Computed values

formula, space group, case, functional, remark, result, experimental value
titanium iridium silicide (Ti3IrSi4), "Pm, No. 6", "-2.25% [100] uniaxial strain, lateral dimensions fixed", LDA, -, density of states within about 0.2 eV of the Fermi energy 0.584 states/eV per atom; strain energy per atom 7.348 meV/atom; uniaxial tensile stress (negative in compression) -7.646 GPa, -
BaZnOS (barium zinc oxysulfide), "Cmcm, No. 63", -, r2SCAN, -, cell volume per atom 20 A^3/atom, "volume = 19.47 Å³/atom (240 K, diffraction)"
LiMg2Ge, Fm-3m, -, PBE, -, density of states within about 0.2 eV of the Fermi energy 0.488 states/eV per atom; mean carrier speed at the Fermi energy 7.788 10⁵ m/s; polarization-averaged intraband plasma energy 6.605 eV; orientation-averaged ρλ product 9.104 10⁻¹⁶ Ω m², -
In2Al2As3P, Amm2, -, PBEsol+D3(BJ), doubtful: it includes the strain energy of another functional's geometry, relative energy E_rel (reference: Fmm2 ordering) 3.097 meV/atom, -
anatase HfO2, I41/amd, at 9 GPa, r2SCAN, doubtful, hole effective mass (harmonic mean over directions) 0.979 m_e, -
SnSiGe2, P31m, +1.5% biaxial strain in the (0001) plane, PBEsol, -, cell volume per atom 25 A^3/atom, -
HoCr2SiC, "Cmcm, No. 63", -, PBE, -, length of lattice vector a 3.656 angstrom; b 10.52 angstrom; cell parameter along the c axis 7.236 angstrom, -
LaNiLi, P-62m, -, r2SCAN, -, density of states within about 0.2 eV of the Fermi energy 0.584 states/eV per atom, -
SnCdO2, P4/nmm, -, rev-vdW-DF2, -, cell volume per atom 20 A^3/atom, -
AlB2N3, Cm, "+2% uniaxial strain along [001], other dimensions held", PBE, -, strain energy per atom 6.482 meV/atom; uniaxial tensile stress (negative in compression) 11.92 GPa, -
GeF2 (germanium(II) fluoride), "P2_12_12_1, No. 19", biaxially strained by -3% in the (100) plane, rVV10, -, theoretical energy band gap 4.0 eV, -
BaGd, Pm-3m, +1% biaxial strain in the (001) plane, r2SCAN, doubtful, density of states within about 0.2 eV of the Fermi energy 1.113 states/eV per atom; DOS spin polarization near E_F 10.48 %, -
Os3NiSb3As5, Pm, -3% biaxial strain in the (001) plane, optB88-vdW, -, theoretical energy band gap 0.0 eV, -
In3Al3Sb3PAs2, "Cm, No. 8", pressure: 0.5 GPa, PBE0, -, theoretical energy band gap 1.4 eV, -
HfCrCN, "P3m1, No. 156", -, PBEsol, -, D_calc 10.67 g/cm3; mean nearest-neighbour (NN) spacing 2.108 angstrom; length of lattice vector a 2.890 angstrom; cell parameter along the c axis 5.521 angstrom; average distance from the Cr site to its 6 nearest neighbors 2.061 angstrom, -
HfNb2CN2, "P3m1, No. 156", -, SevenNet-0 (machine-learned potential), without LO-TO splitting, highest-frequency Γ mode without LO–TO splitting 542 1/cm, -